As measured, CuLaO3 (P4/mmm) has a volume of 11.59 Å³/atom (diffraction). Within r2SCAN meta-GGA, CuLaO3 in Pm-3m, No. 221 is found to have a volume of 11.3 Å^3/atom. Within r2SCAN meta-GGA, Ca2MnAlSi2 in P-3m1 is found to have a formation energy from the elements of -0.36 eV per atom. the (010) InHg2AgTe4 surface in Pmn21, No. 31 was studied in r²SCAN+rVV10, where its ionization energy equals 5.19 eV. Within r2SCAN meta-GGA, AlIrMn4 in Amm2, No. 38 is found to have a modulus of rigidity of 66 GPa and a Young modulus of 166 GPa. HfCoYN3 in Pmmn, No. 59 was studied in r2SCAN meta-GGA, where its calculated band gap equals 0.00 eV. Within r2SCAN meta-GGA, the (010) BaCO3 surface in Cmcm, No. 63 is found to have a γ_surf of 0.29 J/m2. Within HSEsol, TiLi3CsS4 in R3m, No. 160 is found to have a calculated band gap with SOC of 4.00 eV and a decomposition energy (negative if stable) of 46 meV per atom. Li2Ca9Ni2Pd5N4 in Pmm2 was studied in r2SCAN meta-GGA, where its net magnetic moment μ equals 0.00 Bohr magnetons per atom. Within r²SCAN+U, NiYBaO4 in Pnma, No. 62 is found to have a volume of 13.1 Å^3/atom. Within r²SCAN+rVV10, RuNbS4 in C2/m, No. 12 is found to have a formation energy from the elements of -0.91 eV per atom. Within r²SCAN+rVV10, the (001) In2Tl2Se3 surface in P21/c, No. 14 is found to have a γ_surf of 0.46 J/m2. Within r²SCAN+U, TiCa2F6 in P-3m1, No. 164 (remark: the magnetic order is undecided) is found to have a net magnetic moment μ of 0.22 Bohr magnetons per atom.